DFT-r2SCAN run on indium gallium arsenide (InGaAs2) [P3m1, no. 156], (11-20) face, 6.3 Å thick finished: electron affinity = 4.35 eV
PBE+D3 run on (10-10) B4 zinc(II) oxide surface, 14.2 Å thick finished: electron affinity = 4.99 eV; vs experimental value: electron affinity = 4.6 eV ((10-10) face)
DFT-r2SCAN run on (0001) corundum-type indium sesquioxide surface, 9.7 Å thick finished: theoretical band gap = 1.92 eV; vs experimental value: bulk In2O3 (corundum (α), R-3c): optical gap = 3.7 eV
HSEsol run on wurtzite-stannite Cu2MnGeS4 finished: largest spin moment on one atom = 4.435 μB; vs experimental value: ordered moment = 4.3 μB (for Mn, neutron diffraction)
DFT-PBEsol run on MgGeTi2O6 [R3, no. 146], neutral Mg interstitial (Mg(i)), 40 atoms per supercell finished: largest shift of a host atom = 0.509 Å
DFT-PBE run on In2AsSb [P-4m2, no. 115], neutral Sb vacancy (V(Sb)), 32 atoms per supercell (remark: doubtful) finished: net spin moment of the cell = 0.351 μB, largest spin moment on one atom = 0.015 μB
SevenNet-0 (machine-learned potential) run on tin silicide (SnSi3) [P3m1, no. 156], (11-20) face, 4.1 Å layer with hydrogen surface passivation finished: surface energy relative to the bulk and H2 molecules = 0.049 J/m²
DFT-PBEsol run on Ir-Cu compound IrCu [P-6m2, no. 187], (11-20) face, 8.0 Å thick finished: work function = 4.70 eV
LDA (VWN) run on rock-salt nickel monoxide (remark: doubtful) finished: density of states within about 0.2 eV of the Fermi level = 0.888 states/eV per atom, mean Fermi velocity = 4.279 10⁵ m/s
MACE-MPA-0 (machine-learned potential) run on barium aluminum phosphide (BaAl2P2) [P6_3/mmc, no. 194], (11-20) face, 4.0 Å thick finished: surface energy = 0.46 J/m²
AM05 run on GeSi5N8 [I-4, no. 82], neutral N vacancy (V(N)) (next to 1 Ge and 2 Si), 28-atom cell, chemical potentials of the pure elements (remark: doubtful: it includes the strain energy of another functional's geometry) finished: formation energy = 4.25 eV
DFT (LDA) run on Mn2FeGe [Ama2], (100) surface, 4.2 Å film finished: magnetic moment = 2.26 μB per atom
DFT-PBE run on ZrTiTe3Se, two-dimensional crystal finished: mean distance to the nearest neighbour = 2.710 Å, height between the outermost atoms = 3.664 Å, lattice constant a = 3.803 Å, lattice constant b = 6.638 Å, mean distance from Se to its 3 nearest neighbours = 2.600 Å, mean distance from Te to its 3 nearest neighbours = 2.864 Å
DFT (LDA) run on cadmium magnesium fluoride (CdMg3F8) [C2/m, no. 12], O substitutional on F (O(F)) (site 3 of 3), doped with 12.5% oxygen finished: net spin moment of the cell = 1 μB, largest spin moment on one atom = 0.753 μB
DFT-PBE run on (1 1 0) antifluorite sodium selenide surface [Fm-3m, no. 225], 14.5 Å thick finished: surface energy = 0.34 J/m²
rev-vdW-DF2 run on HfSiTe (hafnium silicon telluride), Se substitutional on Te (Se(Te)) in a sheet, biaxially strained in plane by +0.5%, doped at 1 in 8 (remark: doubtful) finished: work function = 4.67 eV
DFT-PBEsol run on cesium chromium sulfide (CsCrS2) [R-3m, no. 166] finished: largest spin moment on one atom = 2.731 μB
DFT-PBEsol run on scandium indium oxide (ScInO3) [R32, no. 155] finished: theoretical band gap = 2.84 eV
DFT (LDA) run on Mg4SSe3 [R3m], (11-20) surface, 6.2 Å film finished: surface energy = 0.63 J/m²
DFT-PBEsol run on tetragonal tungsten disilicide [I4/mmm, no. 139], neutral H interstitial (H(i)), W-rich environment, 27 atoms per supercell finished: formation energy = 1.45 eV
vdW-DF-cx run on ruthenium cobalt silicide (RuCoSi2) [P4/mmm, no. 123], (1 1 0) face, 8.1 Å thick (remark: doubtful: it includes the strain energy of another functional's geometry) finished: surface energy = 1.61 J/m²
DFT-r2SCAN run on scandium aluminum nitride (Sc3AlN4) [R-3m, no. 166], (11-20) face, 7.7 Å thick finished: mean distance to the nearest neighbour = 2.071 Å, distance between the film's outermost nuclei = 6.220 Å, shortest distance between two atoms = 1.936 Å
rev-vdW-DF2 run on Ge4Se3Te [Cmc2_1, no. 36] finished: electron effective mass = 0.21 electron masses
DFT-PBE run on InGa2Se2S [Cm, no. 8] finished: theoretical band gap = 0.79 eV
DFT-PBEsol run on gallium aluminum arsenide (GaAlAs2) [P3m1, no. 156] finished: theoretical band gap = 0.70 eV
LAK run on LiAlO2 (lithium metaaluminate) [P4_12_12, no. 92], (0 0 1) face, 9.4 Å thick finished: ionization energy = 6.69 eV
DFT-PBEsol run on nickel aluminum arsenide (Ni2AlAs) [Pmc2_1, no. 26], (0 1 0) face, 16.7 Å thick finished: work function = 4.70 eV
SevenNet-0+D3(BJ) (machine-learned potential) run on BaCd2CTe [P3m1, no. 156], Br substitutional on Te (Br(Te)), sublattice concentration 1/6 finished: substitution energy = -0.89 eV
MACE-MPA-0 (machine-learned potential) run on Cu3Ge (copper germanide) [P-6m2, no. 187], neutral Cu antisite on the Ge site (Cu(Ge)), Cu-rich environment, 36 atoms per supercell finished: formation energy = -0.28 eV
DFT (LDA) run on Re-Fe compound ReFe3 [P6_3/mmc, no. 194], (10-10) face, 8.7 Å thick (remark: doubtful) finished: theoretical band gap = 0.00 eV
DFT-PBE run on WSSe [Pm, no. 6], two-dimensional crystal, 3 layers thick (remark: doubtful) finished: ionization energy = 4.20 eV
PET-MAD-S 1.6 (machine-learned potential) run on (1 1 0) indium(III) antimonide-I surface, 6.9 Å thick finished: surface energy = 0.49 J/m²